Calculated properties

At the BEEF-vdW level, A15 V₃Pd shows an enthalpy of formation of -0.08 eV atom⁻¹. At the r2SCAN level, tetragonal Pd₇In (I4/mmm, tetragonal) shows a volume of 15.4 Å3/atom. At the r2SCAN level, Mg2STe (R3m) (+4.5% biaxial strain in the (0001) plane, other dimensions held) shows an average nearest-neighbor distance ⟨dNN⟩ of 2.599 Å, a minimum first-shell distance around Te of 2.790 Å and a longest Te bond length in the first coordination shell of 2.836 Å. At the B1WC level, Ba3Ca3Bi2SbH3 (R32) shows a theoretical VBM–CBM gap of 1.31 eV. At the PET-OMat-S (machine-learned potential) level, tetragonal Mg₂LiNi (P4/mmm, tetragonal) shows a bulk modulus of 54 GPa. At the MACE-MPA-0 (machine-learned potential) level, cubic ScPtPdIn (F-43m, cubic) shows a VRH shear modulus G of 27.34 GPa, a VRH-averaged elastic modulus E of 76.22 GPa, an elastic modulus C11 of 126.3 GPa, an elastic modulus C12 of 116.3 GPa, an elastic modulus C44 of 68.99 GPa and a Voigt-Reuss-Hill Poisson ratio ν_VRH of 0.394. According to r2SCAN, In3PAs2 (P3m1) has a volume of 27.6 Å3/atom. According to LDA, monoclinic SnTi₂S₆ (C2/m, monoclinic) (remark: doubtful: the gap is so narrow that the bands may be inverted) has a me* of 0.70 m_0. At the GFN1-xTB (tight binding) level, MoSi5C6 (P3m1) shows a bulk modulus of 178 GPa. At the HSE06 level, tetragonal yttrium niobate (I4₁/amd, tetragonal) (on the lattice of YVO4) shows a theoretical VBM–CBM gap of 5.85 eV. When unstrained YNbO4 (monoclinic fergusonite, C2/c) is measured, the band gap is 4.55 eV (powder, UV-vis diffuse reflectance). At the PBEsol on HSE06 bands+SOC level, cubic zinc telluride (+2.4% uniaxial strain along [001]) shows a mean mobility of electrons over crystal directions at 300 K of 1217 cm²/Vs, an electron mobility along the stress direction at 300 K of 1214 cm²/Vs, an electron mobility μe at 300 K averaged over directions normal to the stress axis of 1219 cm²/Vs, an isotropically averaged hole mobility (T = 300 K) of 180.7 cm²/Vs, a hole mobility along the stress direction at 300 K of 140.7 cm²/Vs and an average hole mobility perpendicular to the stress at 300 K of 200.7 cm²/Vs. Experiment gives ZnTe (F-43m) a hole mobility of 0.01 m²/(V s) (300 K, p-type). Experiment gives unstrained ZnTe (F-43m) an electron mobility of 340 cm²/(V s) (298 K). According to HSE06+D3, monoclinic seleninyl fluoride (P2₁/m, monoclinic) has a volume of 17.1 Å3/atom. Measurements on SeOF2 (Pca21) find a volume of 16.44 Å³/atom (diffraction). According to MACE-MPA-0 (machine-learned potential), TaAlAg4 (F-43m) has a volume of 18.1 Å3/atom. According to PET-OMAD-S (machine-learned potential), tetragonal Sn₇Sb (I-42m, tetragonal) (on the lattice of Sn7Ge) (remark: without LO-TO splitting) has a top zone-centre optical mode of 157 cm^-1. According to LDA, ZnHg3SeTe3 (R3m) has a volume of 30.7 Å3/atom. According to WC, tetragonal TaCuAl (I4mm, tetragonal) has a theoretical VBM–CBM gap of 0.00 eV.